Benchmark for CaCu5-type GdFe5 (P6/mmm)

### Volume
| source | value | notes |
|---|---|---|
| experiment | 14.36 Å³/atom | diffraction |
| r2SCAN | 15.13 Å³/atom | calculated |

### Net moment
| source | value | notes |
|---|---|---|
| experiment | 0.833 μB | saturation moment per atom, hexagonal |
| r2SCAN | 0.847 μB/atom | calculated |